First-principles data

## rhombohedral V₂Zn₂C in R-3m
DFT-r2SCAN results
ΔH_f: -0.31 eV per atom

## monoclinic Hg₂MgZn₃S₆ in Cm, +2.25% shear strain between [001] and [010]
PET-OMat-S (machine-learned potential) results
lowest q = 0 optical phonon frequency ν_opt (minus sign if imaginary): 25.20 1/cm

## tetragonal Ni₂CuAl in P4/mmm
DFT-r2SCAN results
N(E) within ~0.2 eV of E_F: 0.253 states/eV per atom
average band velocity magnitude at E_F: 4.623 10⁵ m/s
orientationally averaged unscreened plasma frequency: 4.038 eV
basal-plane Drude plasma energy ħω_p: 3.471 eV
Drude plasma energy ħω_p along the c axis: 4.983 eV
ρ × λ (directional average): 18.35 10⁻¹⁶ Ω m²

## rhombohedral MgCN₂ (magnesium carbodiimide) in R-3m
DFT-PBEsol results
remark: doubtful: two programs disagree under PBEsol
isotopically pure lattice thermal conductivity κ_pure at 300 K, averaged over x, y and z: 24.30 W m-1 K-1

## triclinic Cd₅HgS₄Te₂ in P1
PET-MAD-S 1.6 (machine-learned potential) results
isotropic shear modulus μ (Hill approximation): 14.23 GPa
isotropic Young's modulus in the Voigt–Reuss–Hill (VRH) scheme: 39.01 GPa
Poisson's ratio from the Hill-averaged bulk and shear moduli: 0.370
isotropic aggregate V_P: 3.519 km/s
polycrystalline shear wave velocity: 1.598 km/s
Debye temperature derived from elastic moduli: 175.7 K

## TaNbRu4Rh2 in P4/mmm
DFT (LDA) results
N(E) within ~0.2 eV of E_F: 0.922 states/eV per atom

## K4Se3S in P3m1
DFT-PBEsol results
elastic stiffness c13: 8.16 GPa
elastic stiffness c33: 19.33 GPa
elastic stiffness c44: 10.09 GPa
Poisson's ratio from the Hill-averaged bulk and shear moduli: 0.261
isotropic aggregate V_P: 3.238 km/s
polycrystalline shear wave velocity: 1.843 km/s

## Ba5Ga in P4/mmm
DFT-r2SCAN results
atomic volume: 54.7 Å^3/atom

## monoclinic In₄NSb₃ in Cm
DFT-r2SCAN results
computed E_g: 0.00 eV

## ScRbO2 in P63/mmc
r2SCAN+D3(BJ)-ATM results
atomic volume: 16.3 Å^3/atom
experiment: volume 14.63 Å³/atom (diffraction)

## half-Heusler TiPtGe in F-43m, +1.6% biaxial strain in the (001) plane, other dimensions held
DFT-HSE06 results
computed min. direct gap: 2.494 eV
strain-induced change in total energy: 10.61 meV per atom
average in-plane stress (σ_xx + σ_yy)/2 (tensile > 0): 5.581 GPa

## monoclinic GaAlS₃ in Cc
DFT (LDA) results
remark: doubtful: it includes the strain energy of another functional's geometry
ΔH_f: -0.96 eV per atom

## hexagonal HfZnNiAl in P6₃mc
DFT-PBEsol results
ΔH_f: -0.47 eV per atom

## trigonal Sn₂SiS₂Se₄ in P3m1, at 1 GPa
HSE06+D3 results
lattice constant a: 3.619 angstrom
lattice constant c: 18.09 angstrom
ρ_calc: 5.226 g/cc
mean NN distance: 2.556 angstrom
shortest S–neighbor distance in the first coordination shell: 2.418 angstrom
largest S–ligand distance in the first coordination shell: 2.553 angstrom

## rhombohedral Rb₃Al₂GaBi₃H₃ in R3, +1% uniaxial strain along [1-100]
DFT-r2SCAN results
strain-induced change in total energy: 0.419 meV per atom
stress along the uniaxial loading direction (positive for tension): 0.476 GPa

## monoclinic Cu₂HgSiSeS₃ in Cm
DFT-PBEsol results
directional harmonic mean hole mass ⟨1/m_h*⟩⁻¹: 0.279 m0
isotropic shear modulus μ (Hill approximation): 28.78 GPa
isotropic Young's modulus in the Voigt–Reuss–Hill (VRH) scheme: 77.13 GPa
maximum zone-centre vibrational frequency of the computational cell: 486.6 1/cm
energy of mixing ΔE_mix (reference states: Cu₂HgSiS₄ and Cu₂HgSiSe₄, both in space group I-42m): 3.569 meV per atom
Poisson's ratio from the Hill-averaged bulk and shear moduli: 0.340

## Zr3IrCoNiAl3 in P-6
DFT-r2SCAN results
resistivity ρ at 300 K: 37.9 μΩ-cm

## trigonal HfNbPtS₆ in P3m1
BEEF-vdW results
ΔH_f: -1.01 eV per atom

## tetragonal Fe₂CoPtNi₂ in P4mm, -0.8% biaxial strain in the (110) plane
DFT-PBEsol results
atomic volume: 11.6 Å^3/atom

## HP1-silicon(IV) sulfide in P2₁/c, at 8 GPa
HSE06+D3 results
largest Si–ligand distance in the first coordination shell: 2.106 angstrom
relative change in volume ΔV/V_0: -23.11 %

## tetragonal TaNb₂Mo₅ in I4/mmm
MS0 results
ΔH_f: -0.13 eV per atom

## monoclinic MgAuO₂ in C2/m
DFT-PBEsol results
atomic volume: 12.0 Å^3/atom

## ilmenite-type nickel titanium oxide, +1.5% uniaxial strain along [1-100]
r2SCAN+rVV10 results
remark: not the ground state
total magnetic moment per atom: 0.40 μB/atom
experiment: unstrained NiTiO3 (R-3): saturation moment per atom 0.446 μB (in a saturating field, 1.5 K, pulsed-field magnetisation)

## cubic PbTiF₆ in Fm-3m, on the lattice of CaTiF6
MVS results
computed E_g: 2.72 eV

## monoclinic Cs₂MgZnSTe₂ in Cm
DFT-PBEsol results
lowest q = 0 optical phonon frequency ν_opt (minus sign if imaginary): 45.87 1/cm
direction-averaged optical dielectric constant: 5.201
directionally averaged long-wavelength refractive index: 2.281

## monoclinic Ag₂FeInO₄ in C2/m
PBEsol+DMFT results
maximum long-time d-shell magnetic moment in the paramagnetic phase: 4.745 μ_B
maximum instantaneous local moment of a d shell: 4.769 μ_B

## Sr6SnPbNF in F-43m
SevenNet-0 (machine-learned potential) results
isotropic shear modulus μ (Hill approximation): 14.94 GPa
isotropic Young's modulus in the Voigt–Reuss–Hill (VRH) scheme: 38.60 GPa
elastic stiffness c11: 46.50 GPa
elastic stiffness c12: 23.21 GPa
elastic stiffness c44: 17.65 GPa
Poisson's ratio from the Hill-averaged bulk and shear moduli: 0.292

## trigonal PtNiSi in P3m1
DFT-PBEsol results
elastic stiffness c33: 186.2 GPa
elastic stiffness c44: 61.54 GPa
orientationally averaged unscreened plasma frequency: 5.332 eV
basal-plane Drude plasma energy ħω_p: 5.429 eV
Drude plasma energy ħω_p along the c axis: 5.134 eV
ρ × λ (directional average): 11.12 10⁻¹⁶ Ω m²

## InCdGaF6 in P312, +2.4% biaxial strain in the (0001) plane
GW (G₀W₀@HSE06) results
computed min. direct gap: 6.014 eV

## Ti2VC in P63/mmc
DFT-HSE06 results
computed E_g: 0.00 eV

## orthorhombic TiRh in Cmcm
DFT-HSE06 results
computed E_g: 0.00 eV
experiment: TiRh (phase not stated): band gap 0 eV (a metal, no gap)

## monoclinic CoIr₃Ni in Cm
DFT-HSE06 results
total magnetic moment per atom: 0.74 μB/atom